Computed values

We ran r²SCAN on the (110) surface of Co2FeGa (Fm-3m) and found that its specific surface energy is 2.23 J m⁻². We ran r²SCAN on N17O4Ti19 (P-1, No. 2) (spin polarisation off) and found that its formation energy per atom is -2.10 eV/atom. We ran r2SCAN+rVV10 on ordered Mg0.25Hg0.75Se (P-43m, No. 215) and found that its formation energy per atom is -0.52 eV/atom. We ran r2SCAN+U on MnNi9O10 (C2/m, No. 12) and found that its computed energy band gap is 2.58 eV. We ran r²SCAN on alpha-AgAlO2 and found that its V/N is 11.0 Å³/atom. Experiment gives AgAlO2 (P63/mmc) a volume of 11.09 Å³/atom (diffraction). When Sr2Ga2Se5 (Pbca) is calculated with r2SCAN+rVV10, the mass per unit volume is 4.97 g/cm^3, the E_hull (compound itself excluded from the hull) is 11 meV per atom and the cohesive energy is 4.09 eV/atom. We ran r²SCAN on B2O6TiZn (R-3, No. 148) and found that its computed energy band gap is 3.07 eV. We ran HSE06 on 6H-F3RbZn and found that its computed energy band gap is 6.74 eV. We ran r²SCAN on the (101) surface of AgO24Zn23 (C2/m, No. 12) and found that its ionisation energy is 5.05 eV. We ran r2SCAN+rVV10 on AgF (P63/mmc, No. 194) and found that its formation energy per atom is -1.17 eV/atom. Measurements on AgF (NaCl type, Fm-3m) find a formation enthalpy of -48.5 kcal/mol (298 K). When Cs2PtSTe2 (P1, No. 1) is calculated with r2SCAN+rVV10, the computed energy band gap is 1.26 eV. We ran a search for hops corrected in HSE06 (with a learned potential, which alone relaxed some or all structures) on ordered Mg0.75Zn0.25O (I-43m, No. 217) (ion: Cu, by: interstitial, directions: 1) (remark: here with no correction for the supercell's size) and found that its lowest barrier to long-range interstitial Cu migration with the HSE06 hybrid functional is 1.95 eV. We ran LDA on the (01-15) surface of C2TiV2 (R-3m, No. 166) and found that its specific surface energy is 2.57 J m⁻². When Ba7O72TeTi32 (Amm2, No. 38) is calculated with HSE06, the computed band-gap energy (incl. SOC) is 2.54 eV. When the (011) surface of BiO6Sr2Ta (P21/c, No. 14) is calculated with r²SCAN (remark: perhaps lowered by a distortion), the specific surface energy is 0.68 J m⁻². We ran r²SCAN on BaKO6ScW (P3m1, No. 156) and found that its formation energy per atom is -2.97 eV/atom. We ran r²SCAN on Cs4Ga3InSe8 (Cc, No. 9) and found that its net spin moment is 0.00 μB per atom. We ran r²SCAN on the (10-17) surface of Fe5MnSi4 (R-3m, No. 166) and found that its specific surface energy is 2.19 J m⁻². We ran r2SCAN+U on La2Mo3O12 (C2/c) and found that its V/N is 15.2 Å³/atom. Measurements on it find a volume of 15.21 Å³/atom (diffraction). When Hf5N10Y4 (R-3m, No. 166) is calculated with PBEsol, the K0 is 196 GPa. We ran r²SCAN on Lu4MgAl6O16 (C2/m) and found that its shear elastic modulus is 72 GPa and its modulus of elasticity in tension is 186 GPa. When CoPt3 (Cmmm) is calculated with r²SCAN, the net spin moment is 0.66 μB per atom. Experiment gives Co0.25Pt0.75 (Pm-3m) a saturation moment per atom of 0.7 μB. We ran r2SCAN+rVV10 on K2Sb3Zn3 (P63/mcm, No. 193) and found that its mass per unit volume is 3.87 g/cm^3, its E_hull (compound itself excluded from the hull) is 156 meV per atom, its cohesive energy is 2.14 eV/atom and its total DOS at the Fermi energy is 0.62 per eV per atom. When FHMnO (P-3m1, No. 164) is calculated with r2SCAN+U+rVV10, the shear elastic modulus is 25 GPa and the modulus of elasticity in tension is 64 GPa. When Al2GeSb2SiO12 (Cmm2) is calculated with r2SCAN+rVV10, the K0 is 249 GPa. We ran r²SCAN on the (001) surface of HInO2 (Pmn21, No. 31) (remark: may be polar) and found that its specific surface energy is 0.94 J m⁻². When F64Sb16TeZn7 (C2/m, No. 12) is calculated with rev-vdW-DF2, the computed energy band gap is 1.44 eV. We ran r²SCAN on the (011) surface of B2MgRu (Pnma, No. 62) and found that its WF is 3.44 eV. When As2CaO6 (P-31m, No. 162) is calculated with HSE06, the computed min. direct gap is 6.16 eV, the computed band-gap energy (incl. SOC) is 5.85 eV, the mass per unit volume is 4.60 g/cm^3 and the E_hull (compound itself excluded from the hull) is -69 meV per atom. When the (11-20) surface of GaNbO6Pb2 (R3, No. 146) is calculated with r²SCAN, the specific surface energy is 0.80 J m⁻². We ran r²SCAN on Al3C3La (Pnma, No. 62) and found that its mass per unit volume is 4.51 g/cm^3, its E_hull (compound itself excluded from the hull) is 40 meV per atom and its cohesive energy is 5.64 eV/atom. We ran r²SCAN on the (001) surface of LuPa3N4 (P4/nmm) and found that its specific surface energy is 1.54 J m⁻².